hexagonal ordered W0.5Mo0.5S2 [No. 187], neutral molybdenum on the sulfur site (next to 3 Mo), 24-atom cell, from the pure elements
functional: PET-OMat-S (machine-learned potential)
remark: doubtful: it includes the strain energy of another functional's geometry
E_form: 4.8 eV

MnCoF4, (100)-cut slab, about 10 Å thick ({110} on the underlying tetragonal axes), with H for the outermost F
functional: PBE+U
E_vac − E_VBM: 4.0 eV

orthorhombic MnCoP [No. 62], substitutional boron impurity at the phosphorus site, 25% B
functional: DFT (PBEsol)
unit cell dimension a: 5.609 Å
unit cell dimension b: 3.386 Å
c-axis lattice parameter: 6.524 Å
doped-site bond distance d_avg, averaged over the 9 nearest neighbours: 2.230 Å
lattice volume change on a per-atom basis: -4.557 %

PtPdSi [I-4m2]
functional: DFT (PBEsol)
lowest optical phonon frequency at Γ (imaginary shown as negative): 177.1 cm⁻¹

LiCu2F5 [Cmcm], (001) surface, 4.9 Å film
functional: r2SCAN meta-GGA
E_vac − E_VBM: 7.8 eV

tetragonal CuSnO2 [No. 99]
functional: SevenNet-l3i5 (machine-learned potential)
remark: doubtful: it includes the strain energy of another functional's geometry
formation energy per atom: -0.8 eV atom⁻¹

trigonal CV2 [No. 164]
functional: rev-vdW-DF2
density of states within about 0.4 eV of the Fermi energy: 0.626 states/eV per atom

orthorhombic HfTaSi [No. 69]
functional: MACE-MPA-0 (machine-learned potential)
cell volume per atom: 17 Å³ per atom

rock-salt HfN(001) surface [No. 225], 6.7 Å film
functional: PW91
remark: doubtful: it includes the strain energy of another functional's geometry
surface energy: 1.4 J m⁻²

YSc2In2N5 [Imm2], (010) surface, 4.6 Å film
functional: r2SCAN+rVV10
CBM depth below vacuum: 2.7 eV

tetragonal ZrTaC2(110) surface [No. 123], 6.9 Å film
functional: MACE-MPA-0 (machine-learned potential)
surface energy: 2.0 J m⁻²

trigonal ordered ScTe0.5Se0.5 [No. 156]
functional: r2SCAN meta-GGA
density of states within about 0.4 eV of the Fermi energy: 0.542 states/eV per atom

InSb-I(110) surface, 6.9 Å film
functional: DFT (PBE)
E_vac − E_VBM: 4.5 eV
experiment: ionisation energy = 4.77 eV (single crystal, (110) face, 300 K, p-type, 5e14 cm-3, photoelectric emission)

trigonal ordered In0.75Ga0.25P [No. 156], neutral phosphorus vacancy (site 3 of 8), 48-atom cell
functional: SCAN
remark: doubtful: the moment doesn't fit the electron count, so bands are partly filled on this k-mesh
calculated largest eigenvalue gap in the neighborhood of the Fermi level: 0.357 eV
calculated occupied-unoccupied gap: 0.000 eV
experiment: In0.75Ga0.25P (P63mc): band gap = 1.6 eV (nanostructure, 10 K, photoluminescence assigned to band-to-band emission)

ZrMoS4 [P-6m2]
functional: r2SCAN+D3(BJ)
density of states within about 0.4 eV of the Fermi energy: 0.153 states/eV per atom

tetragonal CoNiCdGe(110) surface [No. 99], 8.0 Å film
functional: DFT-LDA
remark: doubtful: it includes the strain energy of another functional's geometry
surface energy: 1.4 J m⁻²

tetragonal Li3PS4 [No. 121]
functional: DFT-LDA
total (electronic + ionic) dielectric constant: 7

cubic CoRuAl2 [No. 225], neutral ruthenium vacancy, 32-atom cell, from the pure elements
functional: DFT (PBEsol)
E_form: 1.6 eV

monoclinic Mo2ReS6 [No. 8]
functional: DFT-LDA
remark: doubtful: it includes the strain energy of another functional's geometry
formation energy per atom: -0.9 eV atom⁻¹

rhombohedral Bi2Te3 [No. 166], free-standing 2D crystal, 2 layers
functional: HSE06@PBE
CBM depth below vacuum: 4.2 eV
experiment: Bi2Te3 (R-3m): electron affinity = 5.2 eV

rhombohedral MgSeO [No. 146], substitutional nitrogen impurity at the oxygen site (site 2 of 2), 1 in 8
functional: LAK
total spin magnetic moment of the cell: 1 Bohr magnetons
highest spin magnetic moment among all atomic sites: 0.243 Bohr magnetons

trigonal ordered Ga0.75Al0.25As0.25Sb0.75 [No. 156], substitutional selenium impurity at the antimony site (next to 3 Al and 1 Ga), 16.7% Se
functional: DFT (PBE)
unit cell dimension a: 4.329 Å
c-axis lattice parameter: 13.79 Å
doped-site bond distance d_avg, averaged over the 4 nearest neighbours: 2.581 Å
lattice volume change on a per-atom basis: -1.746 %

L12 Ni3Fe(111) surface [No. 221], 6.1 Å film
functional: vdW-DF-C09
work function φ: 5.0 eV

monoclinic ordered Hf0.5Ti0.5O2(100) surface [No. 12], 6.1 Å film
functional: r2SCAN+D3(BJ)-ATM
E_vac − E_VBM: 5.9 eV